First-principles data

DFT (PBEsol) run on antifluorite magnesium stannide, at 2 GPa (remark: without LO-TO splitting) finished: highest phonon wavenumber at q = 0 (without LO–TO splitting) = 231 cm^-1; vs measured: Mg2Sn (antifluorite, Fm-3m) at ambient pressure: highest zone-centre phonon = 221 cm⁻¹ (ceramic, 300 K, Raman spectroscopy)
PBE+U run on cesium rubidium cobalt oxide (Cs4Rb2Co2O5) (C2/m) finished: net magnetization = 0.0 Bohr magnetons per atom